DFT results

When NaRuF6 (space group R-3) is calculated with HISS (remark: doubtful: it relaxed to a cell whose proportions differ from the given one's by over 8%), the V/N is 17.4 Å³/atom.

We ran PBEsol on Rb2HfBr6 (space group Fm-3m) and found that its V/N is 33.1 Å³/atom.

When SrPdCuGe2 (space group I-4m2) (at 12 GPa) is calculated with HSE06, the V/N is 17.3 Å³/atom.

When RuNi2AgAl4 (space group P4/mmm) is calculated with HSE06, the V/N is 13.2 Å³/atom.

We ran r2SCAN0 on Sr2Ag2PAs (space group P-6m2) (at 3 GPa) and found that its V/N is 22.8 Å³/atom.

When Si2GeSn (space group R-3m) is calculated with PET-MAD-S 1.6 (machine-learned potential), the V/N is 24.3 Å³/atom.

When HfVGe (space group P4/nmm) is calculated with r2SCAN, the V/N is 16.4 Å³/atom.

When Ag4SrAs2 (space group R-3m) is calculated with HISS, the V/N is 21.1 Å³/atom.

When Ti4NiGaC2 (space group P-6m2) is calculated with r2SCAN, the V/N is 12.9 Å³/atom.

When Al3PAs2 (space group P3m1) is calculated with r2SCAN, the V/N is 22.0 Å³/atom.

We ran MACE-MPA-0 (machine-learned potential) on Ru3RhSn8 (space group P422) and found that its V/N is 19.9 Å³/atom.

When La2PSe (space group R-3m) is calculated with r2SCAN, the V/N is 28.2 Å³/atom.

We ran r2SCAN on zircon-type yttrium orthovanadate and found that its V/N is 13.3 Å³/atom. Experiment gives it a volume of 13.28 Å³/atom (diffraction).

When Zr2O (space group Pnnm) is calculated with optB86b-vdW, the V/N is 15.7 Å³/atom.

When Ra2MgCaSe4 (space group P2/m) is calculated with PBEsol, the V/N is 29.9 Å³/atom.

We ran r2SCAN on PdNi2Sn4 (space group R-3m) and found that its V/N is 19.1 Å³/atom.